hexagonal Ba₃NAs (P6₃/mmc) by r2SCAN+SOC => volume 30.5 Å3/atom
trigonal Pd₂LaCaAs₂ (P3̄m1) by vdW-DF-cx => volume 21.4 Å3/atom
rhombohedral Sn₂AlNaO₆ (R3) by GGA-PBEsol => electron band mass 0.28 m₀
tetragonal ZnAu₂Cu (P4/mmm) by WC (remark: doubtful: it relaxed to a cell whose proportions differ from the given one's by over 8%) => volume 14.9 Å3/atom
orthorhombic GaIn₄AsSb₄ (Imm2) by HISS+SOC => calculated VBM–CBM gap 0.18 eV
KLaSeTe (R3m) by PET-OMAD-S (machine-learned potential) => elastic constant C44 16.22 GPa, Voigt-Reuss-Hill Poisson ratio ν_VRH 0.311, aggregate compressional wave velocity V_P 3.120 km s⁻¹, speed of sound (shear waves, polycrystal) 1.633 km s⁻¹, θ_D from elastic constants 167.2 K
tetragonal SbTe (I4/mmm) by HSEsol (remark: without LO-TO splitting) => highest-frequency Γ mode without LO–TO splitting 144 1/cm
CdZn3Se2Te2 (Cm), +1.2% biaxial strain in the (001) plane by PET-MAD-S 1.6+D3(BJ) (machine-learned potential) => minimum optical phonon frequency ω_min at the Γ point (imaginary modes negative) 38.84 1/cm
trigonal V₂Ti₄CN (P3̄m1) by MACE-MPA-0 (machine-learned potential) (remark: without LO-TO splitting) => highest-frequency Γ mode without LO–TO splitting 594 1/cm
D0a Cu₃Ti, -1.5% uniaxial strain along [100] by HSE (remark: without LO-TO splitting) => highest-frequency Γ mode without LO–TO splitting 266 1/cm
Ag4Al (C2/m) by GGA-PBEsol => density of electronic states g(E) within roughly 0.2 eV on either side of the Fermi level 0.280 states/eV per atom, Hill-averaged shear modulus G_H 25.63 GPa, VRH-averaged elastic modulus E 71.75 GPa, Drude plasma energy ħω_p averaged over directions 8.247 eV, direction-averaged ρλ 9.186 10⁻¹⁶ Ω m², Voigt-Reuss-Hill Poisson ratio ν_VRH 0.400
hexagonal AuHgBa₂As₂ (P6̄m2) by r²SCAN => ρ 7.838 g/cm3, mean nearest-neighbor separation 2.969 Å, lattice constant a 4.698 Å, average distance from the Hg site to its 3 nearest neighbors 2.712 Å
hexagonal Ti₂S (P6₃/mmc) by r²SCAN => volume 16.1 Å3/atom [lab value: Ti2S (Pnnm): volume 14.72 Å³/atom (diffraction)]
monoclinic Ga₂SeS (P2/m) by HSE06+D3 => average distance between Ga and its 4 nearest neighbours 2.407 Å
orthorhombic Au₂Pd₃Hf (Cmmm) by HSE12 => calculated VBM–CBM gap 0.00 eV
monoclinic Sn₂Au₂Ca (P2₁/m), on the lattice of BaAu2Sn2 by r²SCAN => density of electronic states g(E) within roughly 0.2 eV on either side of the Fermi level 0.439 states/eV per atom